Calculated properties

GGA-PBE gives CoPt [P4/nmm] (2/2 superlattice) a formation energy per atom of 0.0 eV atom⁻¹. Measurements on CoPt (P4/mmm) find a formation enthalpy of -25 kJ/mol (thermochemical compilation). r²SCAN+D3(BJ)-ATM gives ZrSeTe [C2/m] (remark: doubtful: it includes the strain energy of another functional's geometry) a formation energy per atom of -1.3 eV atom⁻¹. MACE-MPA-0 (machine-learned potential) gives HfTiCN [P-6m2] (2 + 2 superlattice) a formation energy per atom of -1.2 eV atom⁻¹. GGA-PBE gives CsSnBrCl2 perovskite [P4/mmm] a formation energy per atom of -1.4 eV atom⁻¹. r²SCAN predicts that MgGeAs2 [I-42d] has a formation energy per atom of -0.4 eV atom⁻¹. RPBE predicts that FeCoB2 [Pmn21] (remark: doubtful: it includes the strain energy of another functional's geometry) has a formation energy per atom of -0.3 eV atom⁻¹. SCAN gives Sc2TaVAl2As2 [Pm] (2/2 superlattice) (remark: doubtful: it includes the strain energy of another functional's geometry) a formation energy per atom of -0.5 eV atom⁻¹. r²SCAN gives Pd3CoSeSTe2 [P3m1] (1 + 1 superlattice) a formation energy per atom of -0.2 eV atom⁻¹.